Computed values

[vdW-DF2] tetragonal TiSiO4 (I41md) (remark: doubtful: it includes the strain energy of another functional's geometry): E_form = -2.89 eV atom⁻¹
[MACE-MPA-0 (machine-learned potential)] monoclinic In3As2Sb (Cm), Cm order with 50% unlike pairs: average volume per atom = 31.8 A^3/atom
[PBEsol] tetragonal Lu2Ni2In (P4/mbm): N(E) within ~0.2 eV of EF = 0.635 states/eV per atom
[PBEsol] Ti6ZnSn (P-6m2), +1% biaxial strain in the (11-20) plane: unit-cell parameter a = 5.749 Å, lattice constant c = 4.717 Å, ρ = 5.851 g/cm3, average nearest-neighbor distance = 2.832 Å, shortest Ti–neighbor distance in the first coordination shell = 2.826 Å, maximum distance from Ti to its first-shell neighbors = 2.906 Å
[PBE+D3(BJ)] tetragonal HfSiS (P4/nmm): average volume per atom = 16.2 A^3/atom; vs measured: volume = 16.52 Å³/atom (diffraction)
[EAM (force field)] W2Mo (Fmmm), -3% uniaxial strain along [100]: energy relative to the unstrained structure = 17.77 meV/atom, uniaxial stress σ (positive in tension) = -11.77 GPa
[PBEsol] trigonal GaAlNP (P3m1), +3% uniaxial strain along [0001]: mean transverse normal strain = -0.585 %
[MEAM (force field)] rock-salt TiN (Fm-3m), +3% uniaxial strain along [001], other dimensions held: energy relative to the unstrained structure = 15.39 meV/atom, uniaxial stress σ (positive in tension) = 16.43 GPa
[r2SCAN] Ag3Sb (Pmm2), +2% biaxial strain in the (100) plane: maximum distance from Ag to its first-shell neighbors = 3.256 Å, out-of-plane strain normal to (100) = -2.132 %
[rSCAN] orthorhombic CuTlSSe (Pmm2): calculated band-gap energy = 0.00 eV
[LDA] Sc4CuAgAl2 (P4/mmm), +2% biaxial strain in the (001) plane, other dimensions held: N(E) within ~0.2 eV of EF = 0.865 states/eV per atom, energy relative to the unstrained structure = 8.202 meV/atom, average in-plane stress (σxx + σyy)/2 (tensile > 0) = 3.620 GPa
[PBE] hcp Co (P63/mmc), +2% uniaxial strain along [0001], other dimensions held: N(E) within ~0.2 eV of EF = 0.861 states/eV per atom, mean magnitude of the group velocity on the Fermi surface = 3.753 10⁵ m/s, spin polarisation in the vicinity of the Fermi level = -66.46 %, largest local magnetic moment (spin contribution) = 1.693 μ_B; vs measured: unstrained Co (P63/mmc): ordered moment = 1.71 μB (powder, for Co)
[PET-MAD-S 1.6+D3(BJ) (machine-learned potential)] Mg2SO (P4/mmm), -0.5% biaxial strain in the (001) plane: energy relative to the unstrained structure = 0.518 meV/atom, average in-plane stress (σxx + σyy)/2 (tensile > 0) = -1.210 GPa
[r2SCAN] In5GaS6, nanosheet (remark: doubtful): ionization potential = 6.65 eV
[PBE] cubic Sc3InN4 (Pm-3m): unit-cell parameter a = 4.564 Å, ρ = 5.339 g/cm3, average nearest-neighbor distance = 2.282 Å
[LDA] tetragonal LuBiAl2O6 (P4/mmm): E_form = -2.93 eV atom⁻¹